| formula | symmetry | case | experiment | functional | remark | volume [Å³/atom] |
|---|---|---|---|---|---|---|
| scandium oxysulfide (Sc₂O₂S) | No. 164 | - | Sc2O2S (P63/mmc): volume 13.43 Å³/atom (diffraction) | PET-OMAD-S (machine-learned potential) | - | 13.2 |
| Cr2Se3 | R-3c | - | Cr2Se3 (R-3): volume 19.49 Å³/atom (diffraction) | r2SCAN | - | 20.0 |
| Mg₅Y | No. 65 | - | - | revTPSS | - | 24.2 |
| CoTeI | No. 59 | 3 GPa | - | rVV10 | - | 24.8 |
| Pb₃Ga₃Ge₂SbO₁₄ | No. 150 | - | - | MACE-MPA-0 (machine-learned potential) | - | 14.4 |
| Zn₃Sn₃Sb₅P | No. 8 | - | - | PBEsol | doubtful: it relaxed to a cell whose proportions differ from the given one's by over 8% | 29.2 |
| Na₂CdSTe | No. 8 | - | - | r2SCAN | - | 26.4 |
| Cd4HgZnTe6 | P3m1 | - | - | B3LYP | - | 36.2 |
| ordered ZrSiTe₀.₅Se₀.₅ | No. 99 | -2% biaxial strain parallel to (110) | - | PET-OMAD-S (machine-learned potential) | - | 18.9 |
| KRhS₂ | No. 166 | - | - | AM05 | - | 19.5 |
| Ag₂Au₂SnSb | No. 99 | - | - | OFR2 | - | 20.0 |
| TaTiSi | I4/mmm | - | - | r2SCAN+rVV10 | - | 15.4 |
| Mn₂NiSn | No. 216 | - | - | r2SCAN | not the ground state | 15.2 |
| YNb₃Al₈ | No. 160 | - | - | PBEsol | - | 16.6 |
| tellurium disulfide (TeS₂) | No. 164 | -1.5% biaxial strain parallel to (0001) | - | r2SCAN+D3(BJ) | - | 23.9 |
| NbNi2In | P4/mmm | - | - | r2SCAN | - | 15.1 |
| CdPbSeTe | No. 156 | 3 GPa | - | vdW-DF3-opt1 | - | 30.3 |
| TaNiSi | P-6m2 | - | - | r2SCAN | - | 13.4 |
| MgHg₂Se₃ | No. 8 | - | - | PBEsol | doubtful: it relaxed to a cell whose proportions differ from the given one's by over 8% | 27.9 |
| ordered In₀.₇₅Al₀.₂₅As₀.₅P₀.₅ | No. 42 | - | - | r2SCAN | - | 25.5 |
| AuPS2 | Pm | +2% biaxial strain in the (100) plane | - | vdW-DF2 | - | 25.8 |
| AgMg2InO4 | I-42m | - | - | SCAN+rVV10 | - | 13.6 |
| PbNbNO2 | I4cm | - | - | vdW-DF3-opt1 | - | 13.6 |
| Cd3Pd | I4/mmm | - | - | r2SCAN | - | 18.5 |
| CsIBr2 | R-3m | - | - | AM05 | - | 38.6 |
| V3GaO8 | Cm | -2.4% uniaxial strain along [010] | - | SevenNet-l3i5 (machine-learned potential) | - | 11.8 |
| TiSn₃Te₄S₄ | No. 10 | - | - | rVV10 | - | 27.6 |
| tantalum diselenide (TaSe₂) | No. 166 | - | TaSe2 (P63/mmc): volume 21.75 Å³/atom (diffraction) | r2SCAN+D3(BJ) | - | 22.4 |
| HfTi₂In | No. 47 | - | - | r2SCAN | - | 19.4 |
| La₄Ti₃O₁₂ | No. 148 | +1.2% biaxial strain parallel to (112̄0) | unstrained La4Ti3O12 (R-3): volume 12.33 Å³/atom (diffraction) | PET-OMat-S (machine-learned potential) | - | 12.8 |
| V₂Co₃Al | No. 123 | - | - | optPBE-vdW | - | 12.1 |
| B₄PSb₃ | No. 160 | - | - | PBEsol | - | 16.2 |